- trigonal lithium platinum iodide Li₂PtI₆ in P-31m: r2SCAN+rVV10 V/N 30.7 Å³ per atom
- cubic copper beryllium phosphide CuBeP in F-43m: r2SCAN V/N 12.6 Å³ per atom
- orthorhombic TaNF in Pmmn: r2SCAN V/N 13.1 Å³ per atom
- orthorhombic barium strontium iron oxide BaSr₃FeO₅ in Cmcm: r2SCAN+U V/N 17.3 Å³ per atom
- orthorhombic rubidium silver tantalum sulfide Rb₂AgTaS₄ in Fddd: HSE06 V/N 31.2 Å³ per atom [observed: volume = 29.64 Å³/atom (diffraction)]
- orthorhombic Li₂CdGeSe₄ in Pmn2₁: r2SCAN V/N 24.8 Å³ per atom
- tetragonal V₂OCl₂ in I4/mmm: r2SCAN+rVV10 V/N 17.3 Å³ per atom
- LiGaH4 in I41/amd: r2SCAN V/N 10.4 Å³ per atom